## La2Fe2C3 (space group C2/m)
r2SCAN meta-GGA results
largest spin magnetic moment in an atom-centered sphere: 1.72 Bohr magnetons

## Sr2AgIrO6 (space group P-1)
r2SCAN meta-GGA results
largest spin magnetic moment in an atom-centered sphere: 1.00 Bohr magnetons

## cubic TiCoRuSi (titanium cobalt ruthenium silicide) (space group F-43m, #216)
r2SCAN meta-GGA results
largest spin magnetic moment in an atom-centered sphere: 1.26 Bohr magnetons

## orthorhombic VMnB3 (vanadium manganese boride) (space group Cmcm, #63)
r2SCAN meta-GGA results
largest spin magnetic moment in an atom-centered sphere: 2.21 Bohr magnetons

## KFeCl3 (space group Pnma)
r²SCAN+U results
largest spin magnetic moment in an atom-centered sphere: 3.57 Bohr magnetons
mean spin-splitting energy over the uppermost 1 eV of the occupied bands: 0.001 eV
splitting between spin-up and spin-down bands averaged over the bottom 1 eV of empty states: 0.00 eV
energy of the lowest competing magnetic order relative to the lowest altermagnetic order: 0.0 meV per magnetic atom
lab value: ordered moment 4.1 μB (for Fe, 4.2 K, neutron powder diffraction)

## monoclinic intermetallic Ba2Ni (space group C2/m, #12)
r²SCAN+rVV10 results
largest spin magnetic moment in an atom-centered sphere: 0.37 Bohr magnetons

## TlBi2FeO6 (space group P21/c)
r²SCAN+U results
largest spin magnetic moment in an atom-centered sphere: 3.98 Bohr magnetons
energy of the lowest competing magnetic order relative to the lowest altermagnetic order: -0.9 meV per magnetic atom

## orthorhombic intermetallic V6AuAl5 (space group Immm, #71)
r2SCAN meta-GGA results
largest spin magnetic moment in an atom-centered sphere: 1.80 Bohr magnetons

## tetragonal intermetallic Sc3MnIr4 (space group P4/mmm, #123)
r2SCAN meta-GGA results
largest spin magnetic moment in an atom-centered sphere: 3.98 Bohr magnetons

## orthorhombic intermetallic Sr2ScBi2 (space group Ibam, #72)
r²SCAN+rVV10 results
largest spin magnetic moment in an atom-centered sphere: 0.59 Bohr magnetons

## orthorhombic CsGd2CuS4 (cesium gadolinium copper sulfide) (space group Cmcm, #63)
r²SCAN+rVV10 results
largest spin magnetic moment in an atom-centered sphere: 6.95 Bohr magnetons
energy of the lowest competing magnetic order relative to the lowest altermagnetic order: -3.6 meV per magnetic atom

## monoclinic Ba2ThRuO6 (barium thorium ruthenium oxide) (space group C2/m, #12)
r2SCAN meta-GGA results
largest spin magnetic moment in an atom-centered sphere: 1.13 Bohr magnetons